Simulation summary

HSE06 predicts that Be2SnPbSb4 (I-4) has a calculated band-gap energy of 0.0 eV.
HSE06+D3(BJ) predicts that Ga3In3S3TeSe2 (#157) has an electron effective mass of 0.16 m₀.
PET-OMAD-S (machine-learned potential) gives ZrTaC (#156) a formation energy of -0.6 eV/atom.
optB86b-vdW gives AlScLa2O6 (#148) (remark: doubtful: it includes the strain energy of another functional's geometry) a formation energy of -3.7 eV/atom.
HSE03+SOC predicts that ZrTiAg2Cu2In2 (P-4m2) has a cell volume per atom of 17 A^3/atom.
r2SCAN gives AlGa2In2P5 (#119) a formation energy of -0.5 eV/atom.
MS2 predicts that Zn3HfMg2 (#123) (remark: doubtful: it includes the strain energy of another functional's geometry) has a formation energy of -0.1 eV/atom.
rMS-RPBEl gives Nb2Hf3Sc (#189) a formation energy of 0.1 eV/atom.
r2SCAN gives AlPtIrTa (#160) (remark: doubtful: it relaxed to a cell whose proportions differ from the given one's by over 8%) a cell volume per atom of 16 A^3/atom.
r2SCAN gives Hg2BeTe3 (#156) a cell volume per atom of 31 A^3/atom.
r2SCAN predicts that AlPO4 (#82) (remark: doubtful: two programs disagree under PBEsol) has an average nearest-neighbour interatomic distance of 1.559 angstrom.
optB88-vdW predicts that In2S2Se (#109) has a formation energy of -0.6 eV/atom.
PBEsol gives CuRu2 (#187) a formation energy of 0.2 eV/atom.
MACE-MPA-0 (machine-learned potential) gives Pt2Nb5Ta3 (#38) a bulk modulus K of 197 GPa.
LDA predicts that BiN2F5 (#71) (shear strain of +1.2% between the [010] and [100] directions) (remark: doubtful: it relaxed to a cell whose proportions differ from the given one's by over 8%) has a frequency of the lowest Γ-point optical mode (negative values denote imaginary frequencies) of -71.33 cm-1.
LDA predicts that PtCuTi (#194) has a formation energy of -0.6 eV/atom.
r2SCAN predicts that GaInNa2H4 (#38) (remark: doubtful: two programs disagree under PBEsol) has a direction-averaged optical dielectric constant of 6.259 and a n∞ (orientational average) of 2.502.
PBEsol gives Sn3GeSe8 (#5) (remark: doubtful) a static dielectric constant κ of 14.
PBEsol gives AlInN2 (#166) ((11-20) in-plane biaxial strain of -0.8%) an elastic strain energy of 2.156 meV atom⁻¹ and a ⟨σ∥⟩ (tension positive) of -3.891 GPa.
PBEsol predicts that Hf3MgO4 (#221) (with the lattice vectors of MgHf3N4) has an electronic density of states near the Fermi level (within about 0.2 eV) of 0.521 states/eV per atom.
r2SCAN gives GaAlNa2Se4 (#82) an electron effective mass of 0.25 m₀.
MACE-MPA-0 (machine-learned potential) gives Rh2Ti5Ta (#115) an isotropic shear modulus μ (Hill approximation) of 22.26 GPa, an E_VRH of 63.59 GPa, a c11 of 167.2 GPa, a c12 of 146.6 GPa, a c13 of 128.9 GPa and a c33 of 182.5 GPa.
HSE06 gives SnSTe (#164) an electronic density of states near the Fermi level (within about 0.2 eV) of 0.191 states/eV per atom.
v2-sregTM predicts that CdAu2Ce (#225) has an electronic density of states near the Fermi level (within about 0.2 eV) of 1.305 states/eV per atom, a mean Fermi velocity ⟨vF⟩ of 2.995 10⁵ m/s, a spin polarization near EF of 39.70 % and a highest spin moment of any atom of 0.839 μ_B.
SevenNet-0 (machine-learned potential) gives ScSbSe (I4/mmm) a cell volume per atom of 23 A^3/atom.
HSEsol gives Sr2CdSi (Amm2) a bulk modulus K of 35 GPa.
r2SCAN predicts that L12 Ni3Cr (-2% strain applied along the [001] axis) has a frequency of the lowest Γ-point optical mode (negative values denote imaginary frequencies) of 211.7 cm-1.
HSE06 gives Ti2Pd2GeSi (R3m) (+1.2% biaxial strain in the (0001) plane) a calculated minimum direct energy gap of 1.604 eV.
SevenNet-0 (machine-learned potential) predicts that Rb3AsO4 (P63) has an isotropic shear modulus μ (Hill approximation) of 2.59 GPa, an E_VRH of 7.03 GPa, a c11 of 8.35 GPa, a c12 of 7.43 GPa, a c13 of 12.49 GPa and a c33 of 24.09 GPa.
DD-PBE0 gives VNbO5 (#40) ((001) in-plane biaxial strain of +3.6%) a calculated minimum direct energy gap of 4.488 eV.
r2SCAN predicts that GaAl2NiSr2 (#187) has a cell volume per atom of 25 A^3/atom.
r2SCAN gives orthorhombic PbSrO3 (#62) a formation energy of -1.9 eV/atom. In the lab, it shows a formation enthalpy of -949.4 kJ/mol (powder, 298.15 K, isoperibol solution calorimetry in 6M HCl).